First-principles data

tetragonal Heusler Rh2FeSn by vdW-DF-cx => net magnetization 1.0 μB/atom [measured: saturation moment per atom = 0.925 μB]
mullite-type Bi2Fe4O9 by revPBE (remark: in its own antiferromagnetic order) => net magnetization 0.0 μB/atom
CeWO4Cl (space group Pc) by BLYP => net magnetization 0.0 μB/atom
rutile FeF2 (space group P42/mnm) by optB86b-vdW (remark: in its own antiferromagnetic order) => net magnetization 0.0 μB/atom [measured: FeF2 (amorphous): saturation moment per atom = 1.3 μB (film, approximate; saturated at high field, below 21 K, magnetization)]
NiSO4 (space group Cmcm) by LAK (remark: in its own antiferromagnetic order) => net magnetization 0.0 μB/atom
Mn7SiO12 (space group I41/acd) by AM05 (remark: in its own antiferromagnetic order) => net magnetization 0.0 μB/atom
Cu12Sb4S13 (space group I-43m) by optB86b-vdW => net magnetization 0.0 μB/atom
β-FeSO4 by LAK (remark: in its own antiferromagnetic order) => net magnetization 0.0 μB/atom
crednerite CuMnO2 by PBE+D3 (remark: in its own antiferromagnetic order) => net magnetization 0.0 μB/atom
Cu3CdTi4O12 (space group Im-3) by r2SCAN+D3 (remark: in its own antiferromagnetic order) => net magnetization 0.0 μB/atom
GdAs (space group Fm-3m) by optB86b-vdW => net magnetization 3.5 μB/atom
T′-Nd2CuO4 (space group I4/mmm) by r2SCAN+D4 (remark: in its own antiferromagnetic order; 4f moments left out) => net magnetization 0.0 μB/atom
rhombohedral BiFeO3 (space group R3c) by vdW-DF-cx (remark: in its own antiferromagnetic order) => net magnetization 0.0 μB/atom [measured: BiFeO3 (perovskite): saturation moment per atom = 0.01 μB (in a saturating field, 5 K, weak ferromagnetism of canted antiferromagnet, epitaxial film, SQUID magnetometry)]
brown phase BaNd2CuO5 by LDA (remark: in its own antiferromagnetic order; 4f moments left out) => net magnetization 0.0 μB/atom
CrB (space group Cmcm) by r2SCAN0 (remark: in its own antiferromagnetic order) => net magnetization 0.0 μB/atom
Heusler Fe2VSn by B3LYP (remark: in its own antiferromagnetic order) => net magnetization 0.0 μB/atom
CeRhIn5 (space group P4/mmm) by RPBE (remark: in its own antiferromagnetic order) => net magnetization 0.0 μB/atom
LiGdF4 (space group I41/a) by LDA (remark: in its own antiferromagnetic order) => net magnetization 0.0 μB/atom
NbCo3 (space group P63mc) by RPBE => net magnetization 0.7 μB/atom [measured: NbCo3 (C15, Fd-3m): saturation moment per atom = 0.128 μB]
lacunar spinel AlV4S8 (space group F-43m) by r2SCAN+rVV10 => net magnetization 0.4 μB/atom
L12 Zr3Al by HSE06+D3 => net magnetization 0.0 μB/atom
Fe2Ge3 (space group P-4c2) by vdW-DF-cx => net magnetization 0.0 μB/atom
Ni3TeO6 (space group R3) by PBE+D3 (remark: D3 may have made this false) => net magnetization 0.2 μB/atom
CeIn3 (space group Pm-3m) by RPBE (remark: in its own antiferromagnetic order) => net magnetization 0.0 μB/atom